PBE+rVV10L run on trigonal BAlN₂ (space group No. 156) finished: volume = 8 Å^3/atom
Tersoff (force field) run on tetragonal CSi₉ (space group No. 82) finished: volume = 17 Å^3/atom
PET-OMAD-S (machine-learned potential) run on TiHf (space group R-3m) finished: volume = 19 Å^3/atom
revTPSS run on orthorhombic AgCuS (space group No. 63), +1.5% biaxial strain in the (001) plane finished: calculated bandgap = 0.3 eV; vs lab value: unstrained AgCuS (room-temperature orthorhombic (beta), Cmc21): band gap = 1.25 eV (powder, 300 K, diffuse reflectance)